{"formula": "Ge2Sc2SeTe4", "sg": "Cm", "xc": "PET-OMat-S (machine-learned potential)", "volume per atom [Å3/atom]": 29}
{"formula": "platinum palladium telluride PtPdTe4", "sg": "P2_1/c", "xc": "PET-OMAD-S (machine-learned potential)", "volume per atom [Å3/atom]": 24}
{"formula": "Rh-Ni-Al compound RhNiAl2", "sg": "P4/mmm", "xc": "r²SCAN", "volume per atom [Å3/atom]": 13}
{"formula": "manganese zirconium oxide MnZrO3", "sg": "R3c", "xc": "GGA-PBE", "remark": "not the ground state", "volume per atom [Å3/atom]": 12}
{"formula": "fluorite-type strontium difluoride", "xc": "PBE+D3(BJ)", "volume per atom [Å3/atom]": 17, "experiment": "volume = 16.26 Å³/atom (diffraction)"}
{"formula": "TlAg3Se2", "sg": "C2/m", "xc": "r²SCAN", "volume per atom [Å3/atom]": 24}
{"formula": "ordered Sn0.5Ge0.5O2", "sg": "Cmmm", "xc": "GGA-PBE", "volume per atom [Å3/atom]": 11}
{"formula": "rutile tin(IV) oxide", "sg": "P4_2/mnm", "xc": "SevenNet-0+D3(BJ) (machine-learned potential)", "volume per atom [Å3/atom]": 12, "experiment": "volume = 11.92 Å³/atom (diffraction)"}
{"formula": "aluminium", "sg": "R-3m", "xc": "GGA-PBEsol", "volume per atom [Å3/atom]": 23, "experiment": "Al (Fm-3m): volume = 16.60 Å³/atom (diffraction)"}
{"formula": "ZnNi2O4", "sg": "Fd-3m", "xc": "SevenNet-0 (machine-learned potential)", "volume per atom [Å3/atom]": 10}
{"formula": "In6Ga6Te2SSe9", "sg": "P31m", "xc": "PBE+D3(BJ)", "volume per atom [Å3/atom]": 28}
{"formula": "As3Ga6PSb2", "sg": "P1", "xc": "PBEsol+D3", "volume per atom [Å3/atom]": 24}
{"formula": "GeS", "sg": "R3m", "xc": "LDA", "volume per atom [Å3/atom]": 19, "experiment": "GeS (Pnma): volume = 20.48 Å³/atom (diffraction)"}
{"formula": "rucklidgeite (PbBi2Te4)", "sg": "R-3m", "xc": "rVV10", "volume per atom [Å3/atom]": 36}
{"formula": "lanthanum iron silicide LaFe2Si2", "sg": "I4/mmm", "xc": "GGA-PBE", "volume per atom [Å3/atom]": 16}
{"formula": "MoS3SeW", "sg": "Pm", "xc": "PBE+D3(BJ)", "volume per atom [Å3/atom]": 18}